crystal	symmetry	lab value	functional	result
Heusler Ni2TiIn	-	formation enthalpy -114 kJ/mol (298 K, direct reaction calorimetry)	B3LYP	ΔHf -0.35 eV per atom
rock-salt RbF	-	C44 9.52 GPa (NaCl structure, single crystal, adiabatic, extrapolated to 0 K)	AM05	elastic modulus C33 48.0 GPa; elastic modulus C44 11.3 GPa; elastic modulus C66 11.3 GPa
pyrite-type SiAs2	Pa-3	-	BEEF-vdW	calculated band-gap energy 0.00 eV
Fe2GeO4	Fd-3m	volume 10.63 Å³/atom (diffraction)	revTPSS	mean atomic volume 10.6 A^3/atom